First-principles data

Cd2B (P-3m1); PBEsol (remark: doubtful); c-axis lattice parameter 11.10 Å
SrCuTeF (P4/nmm), +2.4% uniaxial strain along [100]; r2SCAN; c-axis lattice parameter 9.058 Å; calculated density 5.924 g/cm3; mean nearest-neighbour (NN) spacing 2.577 Å; shortest center-to-vertex distance in the Cu coordination polyhedron 2.654 Å; d_max from Cu to its first coordination shell 3.036 Å; strain averaged over the two transverse directions -0.748 % [expt.: unstrained SrCuTeF (P4/nmm): a = 4.247, c = 9.2 Å (diffraction cell quoted from ICSD entry 183708)]
FeAuF6 (R-3), -1.6% biaxial strain in the (10-10) plane; HSE06; c-axis lattice parameter 13.69 Å; calculated density 5.347 g/cm3; mean nearest-neighbour (NN) spacing 1.941 Å; shortest center-to-vertex distance in the Fe coordination polyhedron 1.919 Å; d_max from Fe to its first coordination shell 1.922 Å; strain along the (10-10) plane normal 0.820 %
Mg2CuAlSe4 (I-42m), +1.5% biaxial strain in the (100) plane; HSE06; c-axis lattice parameter 11.66 Å; calculated density 3.874 g/cm3; mean nearest-neighbour (NN) spacing 2.461 Å; shortest center-to-vertex distance in the Se coordination polyhedron 2.409 Å; d_max from Se to its first coordination shell 2.574 Å; strain along the (100) plane normal -1.963 %
Cd2HgZn3S6 (P3m1), -1% biaxial strain in the (10-10) plane; r2SCAN; c-axis lattice parameter 19.55 Å; calculated density 5.066 g/cm3; mean nearest-neighbour (NN) spacing 2.387 Å; shortest center-to-vertex distance in the Zn coordination polyhedron 2.306 Å; d_max from Zn to its first coordination shell 2.401 Å; strain along the (10-10) plane normal 1.044 %
ZnGeO3 ilmenite; PBEsol (remark: doubtful); c-axis lattice parameter 13.85 Å [expt.: a = 4.957, c = 13.86 Å (ilmenite type, high-pressure phase)]
Ti4Pt4In2BiSb (I-4), +1.5% uniaxial strain along [110]; r2SCAN; c-axis lattice parameter 12.41 Å; calculated density 10.47 g/cm3; mean nearest-neighbour (NN) spacing 2.663 Å; shortest center-to-vertex distance in the Sb coordination polyhedron 2.660 Å; d_max from Sb to its first coordination shell 2.669 Å; strain averaged over the two transverse directions -0.473 %
Ru2IrNi2Al5 (P4mm), -1.5% uniaxial strain along [100]; r2SCAN; c-axis lattice parameter 14.44 Å; calculated density 8.490 g/cm3; mean nearest-neighbour (NN) spacing 2.519 Å; shortest center-to-vertex distance in the Al coordination polyhedron 2.478 Å; d_max from Al to its first coordination shell 3.055 Å; strain averaged over the two transverse directions 0.456 %
Cs2YbCl4 (I4/mmm); PBEsol; c-axis lattice parameter 17.00 Å; calculated density 4.089 g/cm3; mean nearest-neighbour (NN) spacing 2.862 Å
TiCuAl4 (P3m1); r2SCAN (remark: doubtful: two programs disagree under PBEsol); c-axis lattice parameter 13.39 Å
CsMg4PAs2 (P4/mmm), -1% biaxial strain in the (100) plane; r2SCAN; c-axis lattice parameter 10.62 Å; calculated density 3.292 g/cm3; mean nearest-neighbour (NN) spacing 2.768 Å; shortest center-to-vertex distance in the P coordination polyhedron 2.731 Å; d_max from P to its first coordination shell 2.746 Å; strain along the (100) plane normal 0.308 %
wurtzite AlN (P63mc), -2.4% biaxial strain in the (10-10) plane; r2SCAN; c-axis lattice parameter 4.856 Å; calculated density 3.389 g/cm3; mean nearest-neighbour (NN) spacing 1.865 Å; shortest center-to-vertex distance in the N coordination polyhedron 1.865 Å; d_max from N to its first coordination shell 1.876 Å; strain along the (10-10) plane normal 1.514 % [expt.: unstrained AlN (wurtzite, P63mc): c = 4.982 Å (298 K), density = 3.2 g/cm³ (technical-grade ceramic, approximate guide value)]
SrPtGe3 (Fmm2); r2SCAN; c-axis lattice parameter 10.10 Å; calculated density 8.066 g/cm3; mean nearest-neighbour (NN) spacing 2.660 Å; average bond length from Sr to its 17 closest atoms 3.420 Å
LaPtIn3 (Fmm2); PBEsol (remark: doubtful); c-axis lattice parameter 12.08 Å
chalcopyrite MgSiAs2, +0.8% biaxial strain in the (100) plane; r2SCAN; c-axis lattice parameter 10.79 Å; calculated density 3.563 g/cm3; mean nearest-neighbour (NN) spacing 2.429 Å; shortest center-to-vertex distance in the As coordination polyhedron 2.364 Å; d_max from As to its first coordination shell 2.622 Å; strain along the (100) plane normal -0.756 % [expt.: unstrained MgSiAs2 (I-42d): a = 5.908, c = 10.6 Å]
GaAl2NP2 (P3m1), -0.5% biaxial strain in the (0001) plane; HSE06 (remark: doubtful: the cell may not be fully relaxed); c-axis lattice parameter 9.037 Å; strain along the (0001) plane normal 0.366 %